Tl2CdCoF6 (space group P4/mmm) by r2SCAN+U → density ρ 7.39 g/cm³, formation energy ΔEcp relative to the most competing phases 4 meV/atom
LiBiO₂ (space group P4/nmm, no. 129) by r2SCAN+D4 → calculated Eg 1.3 eV
LiCoO₂ (space group Cccm, no. 66) by r2SCAN+U → heat of formation -1.6 eV atom⁻¹ [lab value: LiCoO2 (R-3m): formation enthalpy = -679.6 kJ/mol, or -1.761 eV/atom (powder, 300 K)]
Hf₂O₃Cl₂ (space group C2/m, no. 12) by HSE06 → net magnetization 0.0 μB/atom
Ca2PaN2 (space group P-3m1) by vdW-DF-cx → density ρ 5.88 g/cm³, DOS at the Fermi level 0.658 per eV per atom
Mg₃SnI₄ (space group P2₁/m, no. 11) by r2SCAN+rVV10 → calculated Eg 0.5 eV
Ni2BO4 (space group Fd-3m) by r2SCAN → maximum atomic magnetic moment μ_max 1.34 Bohr magnetons, μ0M 0.63 T, abs(P(EF)) 100 %, magnetic energy difference ΔE = E_other − EFM (lowest-energy other order) 10 meV per magnetic atom
MoFeCo₄Ga₂ (space group R3̄m, no. 166) by r2SCAN → atomic volume 12 Å³ per atom
Zn₂FeO₃ (space group Cmc2₁, no. 36), element: Fe by PBEsol+U+V (U and V by linear response) → largest atomic magnetic moment from PBEsol+U+V 3.30 Bohr magnetons
Be₂BO₂(BO₃) (space group Ima2, no. 46) by HSE06 → calculated Eg 7.2 eV
H2Si2O3 (space group I213) by PBE → calculated minimum direct band gap 6.83 eV
Sr2Mn2SbAs3 (space group Imm2) by r2SCAN → maximum atomic magnetic moment μ_max 3.96 Bohr magnetons, μ0M 0.00 T, magnetic energy difference ΔE = E_other − EFM (lowest-energy other order) -438 meV per magnetic atom
Pb₂MgWO₆ (space group C2/m, no. 12) by r2SCAN → density ρ 9.41 g/cm³, formation energy ΔEcp relative to the most competing phases 7 meV/atom, E_coh 5.33 eV atom⁻¹ [lab value: Pb2MgWO6 (C2221): density = 9190 kg/m³]
K2Cd3As4 (space group Ibam) by HSE06 → calculated Eg 0.0 eV
NiMnO(AsO₄) (space group C2/c, no. 15) by r2SCAN+U → maximum atomic magnetic moment μ_max 3.42 Bohr magnetons, μ0M 0.25 T, magnetic energy difference ΔE = E_other − EFM (lowest-energy other order) -8 meV per magnetic atom
AgLuS₂ (space group P2₁/c, no. 14) by r2SCAN → net magnetization 0.0 μB/atom
RbNi₃O₆ (space group C2/m, no. 12) by r2SCAN+rVV10 (remark: the magnetic order is undecided) → maximum atomic magnetic moment μ_max 0.80 Bohr magnetons, μ0M 0.00 T, magnetic energy difference ΔE = E_other − EFM (lowest-energy other order) -1 meV per magnetic atom
Rh2CoSn (space group I4/mmm) by r2SCAN → formation energy ΔEcp relative to the most competing phases 16 meV/atom
Ba₃BeO₃Te (space group R3̄c, no. 167) by PBE → net magnetization 0.0 μB/atom
hollandite-type MnO₂, transition: Néel by r2SCAN fit to orders, Monte Carlo → antiferromagnetic ordering temperature T_N by total-energy mapping 94 K [lab value: Néel temperature = 24.5 K (α, bulk)]
CaBe2N2 (space group I4/mcm) by HSE06 → HSE06 bulk modulus 121 GPa, elastic shear modulus μ at the HSE06 level 69 GPa, HSE06 Young's modulus 174 GPa
NiHfTaO₆ (space group P4₂nm, no. 102) by PBE → heat of formation -2.4 eV atom⁻¹
BaAg₂O₄ (space group Cmmm, no. 65) by PBEsol, harmonic → lowest non-acoustic phonon frequency at Γ using the PBEsol functional (negative values denote imaginary modes) 76 cm⁻¹, PBEsol maximum zone-center phonon frequency without the nonanalytic term 577 cm⁻¹, lowest phonon frequency at cell-doubling q-points (PBEsol, negative if imaginary) -10 cm⁻¹, maximum lattice vibrational frequency at the PBEsol level 657 cm⁻¹
LiYF₄ (space group Cmcm, no. 63) by r2SCAN0 → heat of formation -4.1 eV atom⁻¹